Crystal & Symmetry & Functional & Remark & Energy of formation [eV/atom] & observed \\
\hline
rhombohedral Sn2GeSi7 & R3m & SCAN & doubtful: the cell isn't fully relaxed & 0.1 & - \\
monoclinic SnSi5C6 & C2 & r2SCAN & - & -0.1 & - \\
orthorhombic PtCu2Al3 & Fmm2 & PET-OMat-S (machine-learned potential) & - & -0.3 & - \\
Ta3NbN4 & Pmm2 & PET-OMat-S (machine-learned potential) & - & -1.2 & - \\
Sc4In3N7 & C2/m & r2SCAN & - & -1.2 & - \\
ScCu2InO4 & P2/m & PBE & - & -1.7 & - \\
SrHCl & P63/mmc & PBE & - & -1.6 & - \\
B2 HfRu & Pm-3m & PBEsol & - & -0.8 & formation enthalpy -0.9514 eV/atom (calorimetry) \\
monoclinic Ti2ZrWSi4 & Pm & PBE & - & -0.6 & - \\
tetragonal Ta4AsBr & P4mm & PBE & - & -0.2 & - \\
monoclinic Pt2Ni2GeSi3 & Pm & PBEsol & - & -0.6 & - \\
tetragonal Cr3MnGaIn & P4mm & PBE & - & 0.1 & - \\